According to LDA (VWN), Nb₂CN (Imma, orthorhombic) (remark: doubtful: it includes the strain energy of another functional's geometry) has a ΔE relative to the P4/mmm configuration of -11.10 meV/atom.

At the r2SCAN meta-GGA level, InGa₅N₆ (P3m1, trigonal) (-1.5% (0001) biaxial strain) shows an a-axis lattice constant of 3.195 Å, a c lattice constant of 16.06 Å, a theoretical density of 6.404 g/cm3, a mean nearest-neighbour (NN) spacing of 1.954 Å, a d_min(In–first shell) of 2.067 Å and a maximum first-shell In–neighbour separation r_max of 2.173 Å.

At the PET-OMat-S (machine-learned potential) level, MgMnO₂ (P3m1, trigonal) (remark: not the ground state) shows a C44 of 37.64 GPa.

At the PBE+D3 level, In₄P₃As (Cm, monoclinic) shows a calculated minimum direct band gap of 0.379 eV.

According to DFT-LDA, Zr₂InB (P6₃/mmc, hexagonal) has an atomic volume of 18.8 Å³/atom.

According to PBE+D3(BJ), magnesium oxide (Fm3̄m, cubic) (remark: doubtful) has a mean nearest-neighbour (NN) spacing of 2.104 Å and an average Mg-site bond length (2 nearest neighbors) of 2.104 Å.

At the TPSS level, BaNi2P2O8 (R-3) shows a hole eff. mass (directional harmonic avg.) of 5.241 m_e and a highest spin magnetic moment among all atomic sites of 1.618 Bohr magnetons. In the lab, it shows an ordered moment of 2 μB (for Ni, 4.2 K, neutron diffraction).

According to GGA-PBE, Hf₂NSe (Pmm2, orthorhombic) has an atomic volume of 16.0 Å³/atom.

At the GGA-PBE level, AlN (F-43m) (on the lattice of GaN) shows a calculated band gap E_g of 3.16 eV. Experimentally, unstrained AlN (zincblende, F-43m) has a band gap of 5.34 eV.

According to GGA-PBEsol, KSbO3 (Pnma) (+1.2% biaxial strain in the (100) plane) has a strain energy E_s of 3.306 meV/atom and an average in-plane normal stress (+ tensile, − compressive) of 3.690 GPa.

At the GGA-PBE level, GeTiO₄ (F4̄3m, cubic) (-1.5% (001) biaxial strain) shows a lowest ω_opt(Γ) (< 0 if imaginary) of -75.42 cm^-1, an average ε_∞ of 2.650, a polarization-averaged long-wavelength refractive index of 1.628 and an optical anisotropy Δn (n_e − n_o) of 0.025.

At the PBE0@PBE level, Al₂PAs (R3m, rhombohedral) (under an applied pressure of 6 GPa) shows a calculated band gap E_g of 2.55 eV.

According to GW (G₀W₀@PBE), delafossite CuRhO2 (R-3m) (+3.6% biaxial strain in the (0001) plane) has a calculated band gap E_g of 1.34 eV. In the lab, CuRhO2 (R-3m) shows an optical gap of 1.9 eV (roughly, at an unstated temperature, by diffuse reflectance, on a powder).

At the GGA-PBE level, HfZr3O8 (P-4m2) (-1.5% biaxial strain in the (001) plane) (remark: doubtful) shows a hole eff. mass (directional harmonic avg.) of 1.242 m_e.

At the GGA-PBE level, Mn₃SnC (Pm3̄m, cubic) (-2% (001) biaxial strain) shows a magnetic moment of 0.60 μB per atom. In the lab, unstrained Mn3SnC (cubic antiperovskite, Pm-3m) shows a saturation moment per atom of 0.234 μB (powder, 5 K, SQUID magnetization).

At the MACE-MPA-0 (machine-learned potential) level, RuFe₂Co (P4/mmm, tetragonal) (remark: without LO-TO splitting) shows a highest phonon wavenumber at q = 0 (without LO–TO splitting) of 234 cm^-1.

According to r2SCAN meta-GGA, rutile (titanium dioxide) (+1.5% biaxial strain in (001), no Poisson relaxation) (remark: doubtful) has an electron band mass of 0.89 m_e. Experimentally, unstrained TiO2 (anatase, I41/amd) has an electron mass of 1 m_e (smallest effective mass, slightly oxygen-deficient).

According to GGA-PBEsol, B2 nickel monoaluminide (Pm3̄m, cubic) (-1% uniaxial deformation along [110]) has a density of states within about 0.2 eV of the Fermi energy of 0.408 states/eV per atom, an average electron speed at the Fermi level of 7.092 10⁵ m/s, a strain energy E_s of 0.986 meV/atom and a uniaxial stress (tension positive) of -2.614 GPa.

According to HSEsol, an isolated sheet of WMoO₆ (remark: doubtful) has a VBM depth below vacuum of 9.37 eV.

At the LDA+U level, Sc₃Tl (Pm3̄m, cubic) shows a calculated band gap E_g of 0.00 eV.

According to r2SCAN meta-GGA, Cr3Mn3Ge2 (P-6m2) (remark: doubtful) has a calculated band gap E_g of 0.00 eV.

According to GGA-PBE, scheelite-type NaO₄I (+1.5% (001) biaxial strain) has a lowest ω_opt(Γ) (< 0 if imaginary) of 86.73 cm^-1, an average ε_∞ of 3.071 and a polarization-averaged long-wavelength refractive index of 1.753. In experiments on unstrained NaO4I (I41/a), the refractive index is 1.705 (powder, at 589 nm, in the basal plane, grain immersion in white light).

At the GGA-PBEsol level, W3MoO12 (Pmm2) (-4.5% biaxial strain in the (001) plane) shows an atomic volume of 13.6 Å³/atom.

At the PET-OMAD-S (machine-learned potential) level, tantalum pentoxide (Cmmm, orthorhombic) shows an atomic volume of 13.8 Å³/atom. In experiments on Ta2O5 (Pmmm), the volume is 12.73 Å³/atom (diffraction).

At the MACE-MPA-0+D3(BJ) (machine-learned potential) level, corundum-type rhodium(III) oxide (+1.5% (101̄0) biaxial strain) shows an atomic volume of 10.9 Å³/atom.

According to rSCAN, OII-hafnium oxide has a hole eff. mass (directional harmonic avg.) of 1.052 m_e.

According to GGA-PBEsol, AlBNP (P3m1, trigonal) has an atomic volume of 11.4 Å³/atom.

At the GGA-PBEsol level, Sr₆SnGeO₂ (Pmma, orthorhombic) (Pmma configuration, 33% heteroatomic pairs) shows a ΔE relative to the Imm2 configuration of -1.157 meV/atom.

At the r2SCAN meta-GGA level, In₂Ga₃AlSb₆ (Cm, monoclinic) (sheared by +3.6% between the [010] and [100] axes) shows a strain energy E_s of 3.772 meV/atom and a shearing stress (τ) of 1.066 GPa.

According to DFT-LDA, an isolated sheet of tungsten disulfide (+1.5% in-plane biaxial strain) (remark: without LO-TO splitting) has a highest phonon wavenumber at q = 0 (without LO–TO splitting) of 435 cm^-1.

At the GGA-PBEsol level, Fe₂PtNi (I4/mmm, tetragonal) shows a theoretical density of 12.51 g/cm3, a mean nearest-neighbour (NN) spacing of 2.568 Å, an a-axis lattice constant of 3.632 Å, a c lattice constant of 7.353 Å and an average Ni-site bond length (12 nearest neighbors) of 2.579 Å.

According to rSCAN, an isolated sheet of Co₂AsI (in the unit cell of Fe₂AsI) (remark: doubtful) has an electron work function of 4.80 eV.